Calculated properties

According to DFT-PBEsol, BaPbCdO2Cl2 in Cm has a static dielectric constant of 14.2.

At the PET-MAD-S 1.6 (machine-learned potential) level, ordered AlP0.25As0.75 in Pmm2 (-3% [001] uniaxial strain) shows a mean lattice thermal conductivity at 300 K of 57.73 W/(m K) and a mean lattice thermal conductivity at 300 K with a single isotope of each element of 57.73 W/(m K).

At the DFT-r2SCAN level, strontium zirconate (SrZrO3) in R-3c shows a lattice constant a of 5.837 Å, a lattice constant c of 14.18 Å, a density of 5.402 g/cm³ and a mean distance to the nearest neighbour of 2.181 Å. Experimentally, SrZrO3 (Pnma) has a density of 5.48 g/cm³.

At the DFT-PBEsol level, copper gold tin antimonide (Cu3AuSn4Sb4) in P-43m (remark: doubtful) shows a highest zone-centre vibration of the computed cell of 139.2 cm⁻¹.

According to DFT-r2SCAN, BaGe2F6 in Immm has a hole mass (harmonic mean over directions) of 1.971 m_e.

At the DFT-r2SCAN level, ZnGa2STe3 in P1 shows a formation energy of -0.55 eV per atom.

According to DFT (LDA), Mg2CdHgZnTe5 in Cm has a mean electron effective mass of 0.09 electron masses.

According to DFT-PBEsol, the Zn-Y-Pd compound ZnYPd2 in P4/mmm has an elastic constant C13 of 113.7 GPa, an elastic constant C33 of 156.0 GPa, an elastic constant C44 of 41.22 GPa, a Drude plasma energy (mean over directions) of 5.229 eV, a Drude plasma energy (in the basal plane) of 5.318 eV and a Drude plasma energy (along c) of 5.045 eV.

According to DFT-HSE06, HfVSe2Te2 in P-6m2 has a net magnetic moment of 0.20 μB per atom.

At the rVV10 level, ordered Ta3Te1.5S0.5 in Amm2 (-3% [010] uniaxial strain) shows a volume of 22.2 Å³ per atom.

According to PET-OMAD-S (machine-learned potential), ordered Cd0.25Zn0.75O in P-43m has a longitudinal speed of sound in a polycrystal of 5.372 km/s, a transverse speed of sound in a polycrystal of 2.308 km/s and an elastic Debye temperature of 332.2 K.

At the DFT (LDA) level, FeB-type hafnium monosilicide shows a density of states within about 0.2 eV of the Fermi level of 0.231 states/eV per atom.

At the DFT-r2SCAN level, MoSi2-type Ti2Pd in I4/mmm ((100)-plane biaxial strain: -3%) shows a lowest optical phonon at the zone centre (negative if imaginary) of 157.9 cm⁻¹.

At the DFT-r2SCAN level, gallium(III) selenide (Ga2Se3) in I41md (+2.4% biaxial strain in (001), no Poisson relaxation) (remark: without LO-TO splitting) shows a highest zone-center phonon frequency of 294 cm⁻¹.

At the AFQMC level, GaAl2As2P in Cm shows a cohesive energy of 3.867 eV/atom.

At the DFT-HSE06 level, MgGe2S2Se in Immm shows a computed smallest direct gap of 1.348 eV.

According to DFT-PBEsol, alpha-AgGaO2 in R-3m (-1.5% uniaxial strain along [1-100]) has a computed smallest direct gap of 1.797 eV. When unstrained AgGaO2 (Pna21) is measured, the band gap is 2.2 eV (powder).

At the DFT-r2SCAN level, LaAuGa6 in P4/mmm (+1% biaxial strain in the (100) plane) shows a lattice constant c of 7.787 Å, a density of 7.895 g/cm³, a mean distance to the nearest neighbour of 2.660 Å, a shortest distance from Au to its first shell of neighbours of 2.630 Å, a longest distance from Au to its first shell of neighbours of 2.658 Å and a strain normal to the (100) plane of -1.230 %.

According to rVV10, SbS2 in C2/m ((001)-plane biaxial strain: -1%) has an energy relative to the unstrained cell of 1.301 meV/atom and a mean in-plane stress, positive in tension of -0.872 GPa.

According to rVV10, lead zinc selenide (Pb3Zn2Se5) in R3m ((0001)-plane biaxial strain: -1%) has an energy relative to the unstrained cell of 1.269 meV/atom and a mean in-plane stress, positive in tension of -0.721 GPa.

At the DFT-HSE06 level, Zr2O in Pnnm shows a computed band gap of 0.00 eV.

According to DFT (LDA), the Sc-Zn-Al compound Sc3ZnAl2 in P4/mmm ((110)-plane biaxial strain: -3%) has a volume of 17.0 Å³ per atom.

At the DFT-PBEsol level, barium calcium tin telluride (Ba2CaSnTe4) in P2/m shows a static dielectric constant of 20.5.

According to optPBE-vdW, rubidium gold telluride (RbAu3Te2) in P-3m1 (remark: doubtful: it relaxed to a cell whose proportions differ from the given one's by over 8%) has an elastic constant C13 of 11.35 GPa, an elastic constant C33 of 14.84 GPa, an elastic constant C44 of 11.46 GPa, a Poisson's ratio (Hill average) of 0.338, a longitudinal speed of sound in a polycrystal of 1.600 km/s and a transverse speed of sound in a polycrystal of 0.791 km/s.

According to DFT-PBEsol, ordered AlP0.5Sb0.5 in R3m (fixed Ga2PSb cell) (remark: without LO-TO splitting) has a highest zone-center phonon frequency of 435 cm⁻¹.

At the DFT-PBEsol level, tin aluminum tantalum oxide (Sn2AlTaO6) in R-3 shows a mean electron effective mass of 0.53 electron masses.

At the HISS level, ordered Ge0.5Si2.5C in I-4 shows a volume of 14.5 Å³ per atom.

According to PET-OMat-S (machine-learned potential), magnesium cadmium mercury telluride (MgCd2HgTe4) in Pm (pressurized to 6 GPa) (remark: without LO-TO splitting) has a highest zone-center phonon frequency of 293 cm⁻¹.

At the DFT-HSE06 level, platinum gallium silicide (Pt2GaSi) in P4/mmm (remark: doubtful: it includes the strain energy of another functional's geometry) shows a formation energy of -0.50 eV per atom.

According to DFT-r2SCAN, Al4S4TeSe in Imm2 has a static dielectric constant of 6.9.

At the WC level, KGaPH in P3m1 shows a computed smallest direct gap of 1.753 eV.

According to mBEEF, AlB4N4P in R3m (+2.4% [11-20]/[1-100] shear strain) has a density of states within about 0.2 eV of the Fermi level of 0.013 states/eV per atom.